Compound, Symmetry, Case, Functional, Remark, Magnetic moment per atom [μB per atom], measured
samarium ruthenium silicide SmRuSi, P4/nmm, "+2.4% (001) biaxial strain, out-of-plane dimension fixed", LDA (VWN), -, 2.01, unstrained SmRuSi (P4/nmm): saturation moment per atom 0.05 μB (magnetization)
intermetallic Mn2FeCo, P4mm, "+1.5% (110) biaxial strain, out-of-plane dimension fixed", PW91, -, 1.71, -
chromium manganese arsenide Cr11MnAs7, Pm, -, DFT (PBE), -, 0.48, -
copper vanadium selenide CuV2Se4, Fd-3m, in the CuCr2Se4 lattice, DFT (PBEsol), -, 0.42, -
magnesium manganese oxide MgMnO2, R-3m, -, DFT-LDA, not the ground state, 1.25, -
MnTe2, Fd-3m, -, r2SCAN meta-GGA, -, 1.03, -
bismuth nickel gallium oxide Bi4NiGa7O18, P2, -, r2SCAN meta-GGA, -, 0.03, -
Li2IrO3, C2/m, +1% uniaxial strain along [001], HSE06@PBE, -, 0.17, -
iron cobalt boride FeCo3B2, Fmm2, -, DFT (PBE), -, 0.89, -
H4CoO2BrCl, Cm, magnetic moments reversed on every other (110) plane, LDA+U, -, 0.00, -
B20 MnSi, P213, "+1% biaxial strain in the (001) plane, other dimensions held", DFT (PBEsol), -, 0.48, unstrained MnSi (P213): saturation moment per atom 0.2 μB (below Curie temperature)
cubic double perovskite OsNaBa2O6, -, -, HSE06 hybrid DFT, -, 0.10, saturation moment per atom 0.02 μB (double perovskite)
intermetallic Fe9MnPtPd, Pm, -, LDA (VWN), -, 2.02, -
L12 Fe3Pt, Pm-3m, -, DFT-LDA, -, 2.02, "saturation moment per atom 2.24 μB (Cu3Au type, 0 K, ordered state)"
MnSbO3, R3m, biaxially strained by -2% in the (0001) plane, revTPSS, -, 0.80, -
intermetallic Be12V, I4/mmm, "+1% (001) biaxial strain, out-of-plane dimension fixed", DFT (PBEsol), -, 0.03, -
FeCoB2, Pmn21, -, DFT (PBE), -, 0.28, -
copper cobalt manganese oxide Cu2CoMnO4, I-4m2, biaxially strained by +0.5% in the (001) plane, DFT (PBEsol), -, 0.57, -
intermetallic Cu2TiPd, P4/mmm, -, DFT (PBE), -, 0.34, -
FeCaOS, Cmc21, biaxially strained by -1% in the (001) plane, DFT (PBE), -, 0.00, -
B2 FeCo, -, +1.6% uniaxial deformation along [001], DFT (PBE), -, 2.27, unstrained Fe0.5Co0.5 (Pm-3m): saturation moment per atom 2.42 μB (magnetization)
strontium cobalt aluminum oxide Sr2CoAl3O8, P21, -, PBE+U, -, 0.29, -
intermetallic VFe, Pm-3m, -, DFT (PBE), -, 0.40, net moment 0.41 μB/atom (roughly)
VTl2CS, P-6m2, FM, PW91, doubtful, 0.19, -
PdNi, P4/nmm, -, DFT (PBE), -, 0.46, -
lead iron hafnium oxide PbFe2HfO6, R3, -, DFT (PBEsol), -, 0.00, -
titanium bismuth iron oxide TiBiFe2O6, R3, at p = 3 GPa, DFT (PBEsol), not the ground state, 0.90, -
beta-manganese(II) pyrovanadate, -, +1.5% uniaxial deformation along [100], DFT (PBE), -, 0.91, -
intermetallic CoPd, P-6m2, +2.4% uniaxial deformation along [11-20], RPBE, -, 1.12, "unstrained CoPd (Fm-3m): saturation moment per atom 1.16 μB (extrapolated to 0 K and infinite field, magnetic induction)"
lead iron niobium oxide Pb2FeNbO6, P4/mmm, -, DFT-LDA, -, 0.27, -
manganese monosulfide, R-3m, "-3.6% (0001) biaxial strain, out-of-plane dimension fixed", r2SCAN meta-GGA, -, 0.00, -
Ga2FeP3O12, C2, -, PBE+U, -, 0.28, -